Simulation summary

[PBE] CaV₂O₆(010) surface in C2/m, No. 12, 5.5 Å thick: electron affinity = 4.7 eV
[HSE06] Ga2SeS, sheet: calculated band gap = 3.0 eV
[PBEsol] ordered Mg₀.₅Zn₀.₅O in P6̄m2, No. 187, N_O center (next to 3 Mg and 2 Zn), 12.5% N doping (remark: doubtful: the moment doesn't fit the electron count, so bands are partly filled on this k-mesh): net spin moment of the cell = 0.614 μB, largest spin moment on one atom = 0.210 μB
[PBE] TaAsCl in R3m, No. 160, 2D form, 2-layer stack (remark: doubtful): work function = 4.9 eV
[rev-vdW-DF2] MoSTe in P3̄m1, No. 164, Te_Mo⁰ center, +3% biaxial strain in the (0001) plane of the ordered structure, 24-atom supercell, referenced to the pure elements: formation energy = 4.0 eV
[rev-vdW-DF2] SnPtTe₄ in P2/m, No. 10, Te_Pt⁰ center, 24-site supercell: density of states within about 0.4 eV of the Fermi level = 0.456 states/eV per atom
[WC] GaAlNP(112̄0) surface in P3m1, No. 156, 5.3 Å thick: ionization energy = 5.4 eV
[PBEsol] GaAl₅(100) surface in C2/m, No. 12, 6.0 Å thick: density of states within about 0.2 eV of the Fermi level = 0.418 states/eV per atom
[HSE06@PBE] Ga₃Te₂Se in C2/m, No. 12: calculated band gap = 1.5 eV; vs measured: Ga3Te2Se (alloy, C2/m): band gap = 1.78 eV (nanostructure, room-temperature photoluminescence)
[PBE+D3(BJ)] Pt₄Tl₂Bi₃I₃ in Cm, No. 8, 2D form, 2-layer stack: cleavage energy = 0.6 J/m2
[PBEsol] Ba4As3 in I-43d, neutral Ba vacancy, 28-atom cell, As-rich: formation energy = 1.8 eV
[PBEsol] TiTa₂NbAl₁₂ in Pmmm, No. 47: density of states within about 0.4 eV of the Fermi level = 0.254 states/eV per atom
[LDA] SrCa₂F₆, (110)-cut slab, ≈10-Å-thick layer, film plane {111} in the underlying cubic frame: electron affinity = 1.9 eV
[PET-OMat-S (machine-learned potential)] Hf₅CP₄ in I4/m, No. 87: bulk modulus = 142 GPa
[PBEsol] GaAl₅N₆ in P3m1, No. 156, v_N⁰ center (site 1 of 6), 48-site supercell (remark: doubtful): net spin moment of the cell = 0.376 μB, largest spin moment on one atom = 0.021 μB
[r2SCAN] In2SeS, Sb substituting for Se in a sheet, 1 in 8 (remark: doubtful): electron affinity = 5.6 eV
[PET-OMat-S (machine-learned potential)] Ag₃TaSe₄ in P4̄3m, No. 215: volume = 31 Å³/atom
[PBEsol] SnGe2SiO8 in P2: mean electron effective mass = 0.24 m_e
[LDA] ZrSn4S10 in P-3m1, neutral S vacancy (site 3 of 5), 45-atom cell, from the pure elements (remark: doubtful: it includes the strain energy of another functional's geometry): formation energy = 1.7 eV
[LAK] Ge₅Si(100) surface in Imm2, No. 44, H-capped slab of thickness 8.0 Å: calculated band gap = 1.7 eV
[SevenNet-0+D3(BJ) (machine-learned potential)] CdZn₅O₆ in P3m1, No. 156, Liᵢ⁰ center, 36-atom simulation cell, with respect to the elemental phases: formation energy = -1.5 eV
[r2SCAN] Ru₂CoSn(110) surface in Fm3̄m, No. 225, 6.5 Å thick (remark: doubtful): work function = 4.5 eV
[r2SCAN] ordered Sn₀.₂₅Si₀.₇₅O₂ in Pmmm, No. 47: calculated band gap = 3.5 eV
[PBEsol] In₄AlN₂Sb₃(112̄0) surface in R3m, No. 160, 4.1 Å thick: electron affinity = 3.9 eV
[PBE] CdHg4Se4Te in Imm2, (010) surface, 9.0 Å film: ionization energy = 5.2 eV
[PBE] NiAl in R3̄m, No. 166, Li_Ni center, site fraction 1/16: density of states within about 0.4 eV of the Fermi level = 0.493 states/eV per atom
[vdW-DF-cx] ScInO₃ in R3c, No. 161: calculated smallest direct gap = 3.010 eV
[PBEsol] B4 ZnO(101̄0) surface, 5.6 Å thick: surface energy = 0.9 J/m2
[PET-OMat-S+D3(BJ) (machine-learned potential)] Bi₂InSbSe₆ in Cm, No. 8: shear modulus (Hill average) = 18.87 GPa, Young's modulus (Hill average) = 48.44 GPa, highest zone-centre vibration of the computed cell = 192.0 cm⁻¹, Poisson's ratio (Hill average) = 0.284
[PBEsol] MgCdZn2S4 in R3m, (11-20) surface, 3.9 Å film: calculated smallest direct gap = 2.779 eV
[PBEsol] wurtzite AlSb in P63mc, (11-20) surface, 8.7 Å film (remark: doubtful: it includes the strain energy of another functional's geometry): surface energy = 0.6 J/m2
[PET-OMAD-S+D3(BJ) (machine-learned potential)] InGaS2 in R3m, sheet, 3 layers: cleavage energy = 0.4 J/m2